Calculated properties

r2SCAN+rVV10 gives LiTh2N3 (Immm) a density of 9.86 g/cm³, an energy above competing phases of 63 meV/atom and a cohesive energy of 6.38 eV/atom.
GGA-PBEsol predicts that HfCuGe<sub>2</sub> (P4/nmm, No. 129) has a phonon-limited resistivity at 300 K along the best direction of 17.69 μΩ cm, a ratio of the highest to the lowest resistivity by direction of 1.83 and a resistivity at 300 K of a square wire 8 nm wide of 33.8 μΩ cm.
r²SCAN predicts that LuNiIn<sub>4</sub> (Cmcm, No. 63) has a net magnetic moment of 0.00 μB/atom.
r2SCAN+rVV10 gives PrTiO<sub>2</sub>N (P2<sub>1</sub>2<sub>1</sub>2<sub>1</sub>, No. 19) (remark: 4f moments left out) a net magnetic moment of 0.00 μB/atom.
r2SCAN+rVV10 predicts that Li<sub>2</sub>Si<sub>7</sub>O<sub>15</sub> (Aem2, No. 39) has a formation energy of -2.96 eV/atom.
r²SCAN predicts that Li<sub>19</sub>Nb<sub>3</sub>Rh<sub>2</sub>Te<sub>5</sub> (P4mm, No. 99) has a volume of 20.8 Å³/atom.
r²SCAN predicts that Pb2Si5O12 (I-4) has an electronic permittivity of 2.63, a lowest optical vibration at Γ of -25 cm⁻¹ and a highest vibration at Γ, with the longitudinal shift of 1261 cm⁻¹.
r2SCAN, averaged at 300 K gives LiCaFeAs<sub>2</sub> (Cmc2<sub>1</sub>, No. 36) a mean hole mass of 0.79 mₑ.
r²SCAN gives NaIr<sub>3</sub>O<sub>9</sub> (P-3m1, No. 164) a net magnetic moment of 0.16 μB/atom.
HSE gives monoclinic LiYO<sub>2</sub> (P2<sub>1</sub>/c, No. 14) a static dielectric constant of 11.5.
r²SCAN gives Cu1 La1 Ni3 P4 Sr1 (Pmm2, No. 25) a bulk modulus of 48 GPa.
r2SCAN+rVV10 gives HgPb<sub>5</sub>Bi<sub>2</sub> (Pmm2, No. 25) a formation energy of 0.05 eV/atom.
r²SCAN predicts that MgP<sub>2</sub>O<sub>6</sub> (magnesium metaphosphate) (P4<sub>3</sub>2<sub>1</sub>2, No. 96) has a formation energy of -2.55 eV/atom.
r²SCAN gives ZnO (zinc oxide) a density-of-states mass of the electrons of 0.20 mₑ, an electron mass in the lightest direction of 0.20 mₑ, an electron mass in the heaviest direction of 0.21 mₑ, an electrons' distance to the next band at their edge of 4.65 eV, a density-of-states mass of the holes of 2.95 mₑ and a hole mass in the lightest direction of 1.63 mₑ. Measurements on it find an electron mass of 0.27 m_e (mean value) and a hole mass of 0.59 m_e (overall value).
a fit to the RPA's screening (on r2SCAN's bands) gives Ba<sub>2</sub>ZnF<sub>6</sub> (Fm-3m, No. 225) an inverse range of the screening of 1.45 Å⁻¹.
HSE06+D3 predicts that CuSbS<sub>2</sub> (copper antimony disulfide) (Pnma, No. 62) has a theoretical least direct gap of 1.88 eV, a theoretical band gap with spin-orbit coupling of 1.69 eV, a density of 5.26 g/cm³ and an energy above competing phases of -39 meV/atom. Measurements on CuSbS2 (Pnma) find a smallest direct gap of 1.6 eV (300 K, optical absorption), a band gap of 1.5 eV (direct, p-type) and a density of 5.01 g/cm³ (chalcostibite, calculated from X-ray cell).
r2SCAN+rVV10 predicts that CsMgP (P4/nmm) has a net magnetic moment of 0.00 μB/atom.
r2SCAN+rVV10 gives CrSeBr (Pmmn) a density of 4.94 g/cm³, an energy above competing phases of 9 meV/atom and a cohesive energy of 3.59 eV/atom.
r²SCAN predicts that RbKSnO<sub>2</sub> (P2<sub>1</sub>/m, No. 11) has a volume of 25.0 Å³/atom.
derived from harmonic phonons (r2SCAN+U, with PBEsol+U's Born charges) gives ilmenite NiTiO3 (R-3) a harmonic heat capacity per volume at 298 K by r2SCAN+U of 3.07 MJ/(m³·K).
r2SCAN+rVV10 predicts that CsAu<sub>2</sub>Bi (P4/nmm, No. 129) has a mean electron effective mass of 0.18 m_e.
GGA-PBEsol gives Pd2CuBe (Fm-3m) a net magnetic moment of 0.00 μB/atom.
r2SCAN+rVV10 gives ScRhP (Pnma, No. 62) a width of the hyperbolic range of photon energy of 0.00 eV, a chroma C* of 4, a lightness L* of 73, a redness a* of 4, a yellowness b* of -2 and a least plasma energy over polarisations of 2.08 eV.
GGA-PBEsol predicts that Pd<sub>4</sub>In<sub>3</sub>Ga (Im-3m, No. 229) has a density of 10.56 g/cm³ and a states at Fermi level of 0.38 per eV per atom.
GGA-PBEsol gives SrCaAu<sub>2</sub> (Fm-3m, No. 225) a formation energy of -0.69 eV/atom.
r2SCAN+rVV10 gives Tl2Hg2ZnSe4 (C2/c) a volume of 26.6 Å³/atom.
r2SCAN, from the optical spectrum gives YTe<sub>2</sub> (P4/nmm, No. 129) a plasma energy of the free electrons of 5.03 eV.
r2SCAN+rVV10 gives ScHCl (R-3m, No. 166) a formation energy of -1.61 eV/atom.
a learned potential, at 300 K with vibrations, on a structure that the potential relaxed and DFT didn't gives manganosite (manganese(II) oxide) a volume at 300 K with vibrations by a learned potential of 10.97 Å³ per atom. Measurements on it find a volume of 10.98 Å³/atom (diffraction).
r²SCAN predicts that K2Na3Au5H15 (C2/m) has a volume of 12.6 Å³/atom.
r2SCAN+rVV10 gives Pb2InI5 (I4/mcm) a volume of 37.0 Å³/atom.
G₀W₀@r2SCAN gives SrLa2ON2 (P3m1) a least direct gap by G0W0 from r2SCAN of 2.36 eV and an excess of the least direct gap over the band gap by G0W0 from r2SCAN of 0.00 eV.